DFT results

formula	space group	case	method	remark	result	experiment
cubic BaB6	Pm-3m	-	MACE-MPA-0 (machine-learned potential)	-	cell volume per atom 11.0 Å3/atom	volume = 11.11 Å³/atom (diffraction)
rhombohedral Ca3MnNiO6	R-3c	Mn_{Ni}^0, 44 atoms per supercell, pure elements as reference	HSE06	not the ground state; doubtful: it includes the strain energy of another functional's geometry	ΔEf -0.95 eV	-
monoclinic Mn2Fe3Ni5	P2/m	V_{Fe}^0 (next to 3 Fe, 1 Mn and 8 Ni), periodic cell with 30 atoms	PBEsol	doubtful	mean outward NN displacement Δr around the defect -0.037 Å; maximum change in position of a host atom 0.116 Å	-
CdIn4As4Se	R3m	Ge substituting for As (site 1 of 4), 1 in 16	vdW-DF2	doubtful: the moment doesn't fit the electron count, so bands are partly filled on this k-mesh	total magnetic moment per cell 0.636 μB; largest on-site spin moment 0.109 μB	-
cubic YIn3N4	Pm-3m	V_{Y}^0, 32 atoms per supercell, pure elements as reference	r2SCAN	-	ΔEf 10.31 eV	-
Y8PtSe3S4	R-3m	neutral H interstitial, 32-atom cell	r2SCAN	-	maximum change in position of a host atom 0.034 Å	-
rhombohedral CaHgI2 (11-20)	R-3m	film thickness 19.7 Å	HSE06	-	electron affinity (EA) 2.12 eV	-
tetragonal Ta2Ru5Co	P4/mmm	V_{Co}^0, 32 atoms per supercell, pure elements as reference	r2SCAN	-	ΔEf 2.18 eV	-
Co2FeSi	Fm-3m	-	mTASK	-	average DOS within approximately ±0.4 eV of the Fermi level 0.147 states/eV per atom; DOS spin polarization near EF 78.59 %; largest on-site spin moment 3.185 μB	ordered moment = 2.6 μB (L2_1 full Heusler, for Fe, 300 K, XMCD at L2)
orthorhombic Ir3CoSi2 (110)	Pmc21	film thickness 3.5 Å	HSEsol	-	average DOS within approximately ±0.2 eV of the Fermi level 0.441 states/eV per atom; DOS spin polarization near EF 19.46 %; largest on-site spin moment 2.283 μB	-
monoclinic YAgS2 (100)	C2	film thickness 6.6 Å	HISS	-	electron affinity (EA) 3.22 eV	-
monoclinic IrBiSb	P21/c	-	r²SCAN+D3(BJ)-ATM	doubtful: the gap is so narrow that the bands may be crossed or inverted	computed energy band gap 0.09 eV	-
orthorhombic CoPd2Pt2Ni4	Imm2	-	PBEsol	-	total magnetic moment per atom 0.70 μ_B/atom	-
orthorhombic MgPb2SSe2 (010)	Imm2	film thickness 5.9 Å	HSE06	-	average nearest-neighbor distance 2.682 Å; vertical distance between the film's topmost and bottommost nuclei 3.777 Å; minimum atomic pair distance r_min 2.606 Å	-
cubic NaRhF6 (001)	Fm-3m	film thickness 4.2 Å	PBEsol	-	surface energy per unit area 0.08 J m-2	-
rhombohedral SiC	R3m	sheet, 1 ML	HSE06	-	electron affinity (EA) 2.16 eV	SiC (4H, P63mc): electron affinity = 3.2 eV
hexagonal TiCoSi	P-62m	-	r2SCAN	-	average DOS within approximately ±0.4 eV of the Fermi level 0.626 states/eV per atom	-
monoclinic NdH2O2Cl	P21/m	-	r2SCAN	-	largest on-site spin moment 2.673 μB	-
Ta5Rh	Cmmm	-	PET-MAD-S 1.6 (machine-learned potential)	-	lowest q = 0 optical phonon frequency ν_opt (minus sign if imaginary) 84.82 cm^-1	-
trigonal AuAgCuIn	P3m1	Cu_{Ag}^0, periodic cell with 36 atoms	r²SCAN+SOC	-	average DOS within approximately ±0.4 eV of the Fermi level 0.274 states/eV per atom	-
Mg2Ga5	I4/mmm	neutral Mg vacancy, 28-atom cell, Mg-rich	r2SCAN	doubtful	ΔEf 0.99 eV	-
orthorhombic Fe3Pd13	Amm2	V_{Pd}^0 (site 5 of 7), Pd-rich environment, 32 atoms per supercell	PBEsol	-	ΔEf 1.73 eV	-
tetragonal NbMo4Cr (110)	P4/mmm	film thickness 8.8 Å	PBEsol	-	vacuum work function 4.65 eV	-
orthorhombic La5Ir2Sn	Fmmm	Bi_{Sn}, site fraction 1/4	vdW-DF-cx	doubtful: it includes the strain energy of another functional's geometry	energy of substitution -0.25 eV	-
monoclinic CaSc2Zn9	C2/m	Au_{Zn} (site 2 of 3), site fraction 1/27	r2SCAN	-	energy of substitution -0.54 eV	-
tetragonal TaPd	P4/nmm	W_{Pd}, 6.25% W substitution	LDA	-	average DOS within approximately ±0.4 eV of the Fermi level 0.625 states/eV per atom	-
Na4LiRuO4	C2	-	PBEsol	-	total magnetic moment per atom 0.30 μ_B/atom	-
Hf6CoP2	P31m	Mo substituting for Hf (14-fold site), 1 in 18	r2SCAN	-	energy of substitution 0.42 eV	-
B2 ScAg	Pm-3m	(110) surface, 9.6 Å film	PBEsol	-	vacuum work function 3.65 eV	-
trigonal NaSr2Ta3O9	P-3m1	-	BEEF-vdW	-	average DOS within approximately ±0.4 eV of the Fermi level 0.196 states/eV per atom	-
monoclinic Zr4Mo4CN7	Pm	V_{Mo}^0 (site 1 of 4), 32 atoms per supercell, pure elements as reference	PET-OMAD-S (machine-learned potential)	-	ΔEf 1.19 eV	-
tetragonal Pd2CuSn	P4/mmm	-	r2SCAN	-	average DOS within approximately ±0.4 eV of the Fermi level 0.457 states/eV per atom	-